Experiment gives SrMn2As2 (P-3m1) a = 4.29, c = 7.24 Å (trigonal, corrugated honeycomb Mn layers, single crystal, 5 K, single-crystal neutron diffraction).
Q: What does GGA-PBE give for SrMn2As2 (P-3m1, trigonal)?
A: The lattice parameter along the a axis is 4.225 Å and the cell parameter along the c axis is 7.273 Å.

Experiment gives Cs (Im-3m) a volume of 110.45 Å³/atom (5 K, diffraction).
Q: What does LAK give for Cs (Im-3m, cubic)?
A: The volume is 117 Å³/atom.

Task: estimate the vdW-DF2 result for CeCu2Si2 (I4/mmm, tetragonal).
Answer: enthalpy of formation -0.4 eV per atom

Task: estimate the r²SCAN result for BaIn2O4 (P21/c).
Answer: enthalpy of formation -2.1 eV per atom